{"formula": "Cd3ZnS4", "sg": "P-43m, #215", "xc": "r²SCAN", "Poisson's ratio (Hill)": 0.356, "isotropic aggregate VP [km/s]": 4.475, "transverse sound velocity vt of the polycrystalline aggregate [km/s]": 2.117, "Debye temperature from elastic constants [K]": 246.8}
{"formula": "diamond cubic silicon", "case": "P = 3 GPa", "xc": "GGA-PBE", "Poisson's ratio (Hill)": 0.240, "isotropic aggregate VP [km/s]": 8.903, "transverse sound velocity vt of the polycrystalline aggregate [km/s]": 5.205, "Debye temperature from elastic constants [K]": 635.1, "measured": "Si (Fd-3m) at ambient pressure: longitudinal speed of sound = 9 km/s (293 K), transverse speed of sound = 5.35 km/s (298 K, isotropic average from elastic moduli); Si (diamond type, Fd-3m) at ambient pressure: Debye temperature = 625 K; Si (diamond, Fd-3m) at ambient pressure: Poisson's ratio = 0.27 (single crystal, 300 K)"}
{"formula": "B2 AgMg", "sg": "Pm-3m", "xc": "vdW-DF-C09", "Poisson's ratio (Hill)": 0.289, "isotropic aggregate VP [km/s]": 4.526, "transverse sound velocity vt of the polycrystalline aggregate [km/s]": 2.464, "Debye temperature from elastic constants [K]": 313.4}
{"formula": "cubic strontium hafnate", "xc": "GGA-PBEsol", "Poisson's ratio (Hill)": 0.250, "isotropic aggregate VP [km/s]": 6.420, "transverse sound velocity vt of the polycrystalline aggregate [km/s]": 3.707, "Debye temperature from elastic constants [K]": 511.9, "measured": "SrHfO3 (orthorhombic perovskite, Pnma): longitudinal speed of sound = 6.118 km/s (ceramic, 298 K, 91% dense, ultrasonic pulse-echo), transverse speed of sound = 3531 m/s (ceramic, 298 K, 91% dense, ultrasonic pulse-echo), Debye temperature = 490 K (ceramic, from elastic constants, 91% dense, ultrasonic pulse-echo)"}
{"formula": "carbon", "sg": "Fd-3m, #227", "xc": "PBE+D3(BJ)", "Poisson's ratio (Hill)": 0.068, "empirical-model Hv [GPa]": 80.73, "isotropic aggregate VP [km/s]": 18.06, "transverse sound velocity vt of the polycrystalline aggregate [km/s]": 12.30, "Debye temperature from elastic constants [K]": 2242, "measured": "Poisson's ratio = 0.068 (diamond, treated as isotropic solid), hardness = 78.45 GPa (diamond), longitudinal speed of sound = 17.5 km/s (diamond), transverse speed of sound = 12.304 km/s (cubic, 0 K), Debye temperature = 1860 K (diamond, 3-layer polytype, calorimetric, fitted where Cm = half of 3R)"}
{"formula": "C15 TaV2", "sg": "Fd-3m", "xc": "GGA-PBE", "Poisson's ratio (Hill)": 0.409, "isotropic aggregate VP [km/s]": 4.889, "transverse sound velocity vt of the polycrystalline aggregate [km/s]": 1.916, "Debye temperature from elastic constants [K]": 261.4, "measured": "Poisson's ratio = 0.375 (300 K, resonant ultrasound spectroscopy), Debye temperature = 295 K (polycrystal, from elastic constants, resonant ultrasound spectroscopy)"}
{"formula": "LiBaH3", "sg": "Pm-3m", "xc": "GGA-PBEsol", "Poisson's ratio (Hill)": 0.115, "isotropic aggregate VP [km/s]": 4.973, "transverse sound velocity vt of the polycrystalline aggregate [km/s]": 3.280, "Debye temperature from elastic constants [K]": 464.7}
{"formula": "cubic Li3Bi", "sg": "Fm-3m", "xc": "LDA", "Poisson's ratio (Hill)": 0.182}
{"formula": "GaAs", "sg": "F-43m", "case": "on the lattice of GaP", "xc": "GGA-PBE", "Poisson's ratio (Hill)": 0.317, "isotropic aggregate VP [km/s]": 5.377, "transverse sound velocity vt of the polycrystalline aggregate [km/s]": 2.784, "Debye temperature from elastic constants [K]": 337.1, "measured": "unstrained GaAs (F-43m): Poisson's ratio = 0.24, longitudinal speed of sound = 5150 m/s, or 5.15 km/s, transverse speed of sound = 3.35 km/s (single crystal, 300 K, piezoelectrically active shear mode); unstrained GaAs (zincblende, F-43m): Debye temperature = 346 K (from elastic constants)"}
{"formula": "FeSi-type ruthenium monosilicide", "sg": "P213, #198", "xc": "GGA-PBEsol", "Poisson's ratio (Hill)": 0.294, "isotropic aggregate VP [km/s]": 6.744, "transverse sound velocity vt of the polycrystalline aggregate [km/s]": 3.640, "Debye temperature from elastic constants [K]": 515.8}
{"formula": "rock-salt lithium chloride", "xc": "GGA-PBE", "Poisson's ratio (Hill)": 0.236, "isotropic aggregate VP [km/s]": 5.358, "transverse sound velocity vt of the polycrystalline aggregate [km/s]": 3.150, "Debye temperature from elastic constants [K]": 403.6, "measured": "Poisson's ratio = 0.244 (single crystal, 300 K), longitudinal speed of sound = 5.26 km/s (NaCl structure, polycrystal, derived from elastic constants and density, VRH average), transverse speed of sound = 3.052 km/s (rock salt, 295 K, Hill average of single-crystal constants, ultrasonic pulse), Debye temperature = 420 K"}
{"formula": "SnSiO4", "sg": "F-43m, #216", "xc": "GGA-PBE", "Poisson's ratio (Hill)": 0.400, "isotropic aggregate VP [km/s]": 7.228, "transverse sound velocity vt of the polycrystalline aggregate [km/s]": 2.948, "Debye temperature from elastic constants [K]": 350.4}